DFT results

Crystal  Space group  System  Method  Theoretical band gap [eV]  experiment
monoclinic BaZrPbO5  C2/c, #15  +1% biaxial strain in the (100) plane  hybrid DFT (HSE06)  2.67  -
Zr3Co2Ga3  P-62m  +4.5% shear strain between [1-100] and [0001]  PBEsol+DMFT  0.00  -
Nb2SSeTe2  P3m1  +1% biaxial strain in the (0001) plane  r²SCAN+rVV10  0.00  -
FeBi2O6  Pnnm  at 10 GPa  hybrid DFT (HSE06)  0.00  -
rhombohedral SnSc6Te10  R-3m, #166  +3% biaxial strain in the (0001) plane  HSE06+D3  0.84  -
Sn3Si5C6Ge2  P3m1  +1.6% biaxial strain in the (0001) plane, other dimensions held  hybrid DFT (HSE06)  0.00  -
AsS  C2/c  at 4.5 GPa  evGW0@r²SCAN  1.55  AsS (P21/c) at ambient pressure: band gap 2.4 eV (single crystal, photoconductivity threshold)
triclinic C7H6ClNO2  P-1, #2  at 4.5 GPa  TASK  3.94  -
SrIr2Si2  I4/mmm  -  vdW-DF-C09  0.00  -
Co2AgCu  I-4m2  -  hybrid DFT (HSE06)  0.00  -
orthorhombic V2Cr2Al5  Immm, #71  +2% biaxial strain in the (001) plane  rVV10  0.00  -
monoclinic AlBNP  C2/m, #12  at 10 GPa  vdW-DF2  1.69  -